Computed values

Task: estimate the HSE03 result for L12 Rh3Zr ((111) plane strained biaxially by +3.6%).
Answer: theoretical VBM–CBM gap 0.00 eV

Q: What does HSE give for ordered CdS0.25Se0.75 [Pmmm] (cell parameters taken from Sn4SSe3) (remark: doubtful)?
A: The theoretical VBM–CBM gap is 0.40 eV.

Task: estimate the r²SCAN+rVV10 result for Se2Te2TiW [P-6m2] (cell parameters taken from NbWSe2Te2).
Answer: theoretical VBM–CBM gap 0.00 eV

Q: What does HSE give for O8PSc2V [I-4m2]?
A: The theoretical VBM–CBM gap is 4.39 eV.
Measurements on ScV0.5P0.5O4 (alloy, I41/amd) find a band gap of 3.46 eV (295 K, diffuse reflectance).

Q: What does DD-RSH-CAM give for Mg2O3Zn [Immm]?
A: The theoretical VBM–CBM gap is 6.59 eV.

Task: estimate the PBEsol+DMFT result for Co3Zn [P4/mmm].
Answer: theoretical VBM–CBM gap 0.00 eV

Task: estimate the HSE06+D3(BJ) result for Mo2ReS3Se2Te [Cm].
Answer: theoretical VBM–CBM gap 0.00 eV

Q: What does HSE give for BaPdCuGa [R3m] (-1.5% biaxial strain in the (0001) plane)?
A: The theoretical VBM–CBM gap is 0.00 eV.

Q: What does r²SCAN give for LuNbS4 [P2/c]?
A: The theoretical VBM–CBM gap is 0.89 eV.

Task: estimate the HSE result for β-NaFeO2-type MgN2Si ((100) plane strained biaxially by +1.5%).
Answer: theoretical VBM–CBM gap 5.37 eV
Measurements on unstrained MgN2Si (wurtzite-type superstructure, orthorhombic, Pna21) find a band gap of 5.6 eV (powder, X-ray absorption and emission spectroscopy).

Q: What does WC give for CoNiTa [P6_3/mmc] (cell parameters taken from TaIrCo)?
A: The theoretical VBM–CBM gap is 0.00 eV.

Task: estimate the r²SCAN result for ordered NbVGe0.5Si0.5 [P4mm].
Answer: theoretical VBM–CBM gap 0.00 eV